Computed values

scheelite-type lutetium vanadate in I4₁/a, external pressure of 5 GPa by HSE12s -> calculated electronic band gap 4.77 eV; vs measured: LuVO4 (I41/amd) at ambient pressure: band gap 3.87 eV (luminescence excitation spectra)
face-centered cubic titanium by DFT (r2SCAN) -> calculated electronic band gap 0.00 eV; vs measured: Ti (P63/mmc): band gap 0 eV (a metal, no gap)
ordered MgS₀.₆Te₀.₄ in Imm2 by DD-RSH-CAM -> calculated electronic band gap 3.23 eV
ordered Cd₀.₈Mg₀.₂Se in I-4m2, cell parameters taken from Cd₄MgS₅ by DFT-PBEsol -> calculated electronic band gap 1.10 eV
Al2 C2 Ca1 in P-3m1, biaxial ε_∥ = -1.2%, (0001) plane by DFT (LDA) -> calculated electronic band gap 0.72 eV
B1 Ga2 In2 Sb5 in I-4m2 by DFT (r2SCAN) -> calculated electronic band gap 0.00 eV
Y2AlGaO4S2 in I4mm by BEEF-vdW -> calculated electronic band gap 2.44 eV
Ag3 Ni2 in R-3m by hybrid DFT (HSE06) -> calculated electronic band gap 0.00 eV
Hf1 N3 Nb1 Zr1 in P3m1, biaxial ε_∥ = -1.5%, (0001) plane by hybrid DFT (HSE06) -> calculated electronic band gap 0.00 eV
ordered Sn₀.₅Ge₀.₅ in R-3m, biaxial ε_∥ = +1%, (0001) plane by hybrid DFT (HSE06) -> calculated electronic band gap 0.00 eV
C1 Ge3 Sn2 in Cm by hybrid DFT (HSE06) -> calculated electronic band gap 0.00 eV
Mn1 S4 Sn1 Tl2 in I-42m by r²SCAN+rVV10 -> calculated electronic band gap 1.11 eV